BC8 germanium
functional: PET-OMat-S (machine-learned potential)
volume: 21.8 Å³ per atom
observed: Ge (Fd-3m): volume 22.63 Å³/atom (298 K, diffraction)

rocksalt niobium monocarbide
functional: AM05
formation energy per atom: -0.65 eV atom⁻¹
observed: formation enthalpy -140.7 kJ/mol (298 K)

orthorhombic BaBr2 (space group Pnma)
functional: DFT (PBEsol)
largest Ba–ligand distance in the first coordination shell: 3.704 angstrom

ordered CoGe0.5Si0.5 (space group #123)
functional: DFT (PBE)
remark: without LO-TO splitting
highest-frequency Γ mode without LO–TO splitting: 276 cm^-1

Ca2TiNbO6 (space group Pmm2)
functional: SevenNet-0 (machine-learned potential)
remark: without LO-TO splitting
highest-frequency Γ mode without LO–TO splitting: 605 cm^-1

ordered Zr0.5Ti0.5Si2 (space group #22), +2.4% equibiaxial strain in (001)
functional: DFT-LDA
remark: doubtful
elastic strain energy: 16.63 meV per atom

BST50 (space group #8), biaxially strained by +4.5% in the (001) plane, cell otherwise fixed
functional: rigid-ion Morse (force field)
remark: doubtful
elastic strain energy: 49.85 meV per atom
mean in-plane normal stress in the tension-positive convention: 12.60 GPa

YCrO3 (space group R3c)
functional: SevenNet-0 (machine-learned potential)
bulk modulus: 136 GPa
observed: YCrO3 (GdFeO3-type perovskite, Pnma): bulk modulus 208 GPa (isothermal, from high-pressure compression)

GdPd9Ga2 (space group #141)
functional: PBE+U
volume: 16.8 Å³ per atom

ordered Sb0.5As2.5Ga2 (space group #8)
functional: MACE-MPA-0 (machine-learned potential)
volume: 24.9 Å³ per atom

PdNiGe2 (space group #31)
functional: DFT (PBE)
remark: doubtful: it includes the strain energy of another functional's geometry
formation energy per atom: -0.30 eV atom⁻¹

rock-salt ScSe (space group Fm-3m)
functional: DFT (PBE)
volumetric mass density: 4.997 g/cm^3
average nearest-neighbor distance ⟨dNN⟩: 2.741 angstrom
unit-cell edge length a: 5.482 angstrom
Sc-site bond length averaged over the 6 nearest neighbours: 2.741 angstrom
observed: a = 5.398 Å (NaCl type, 298 K)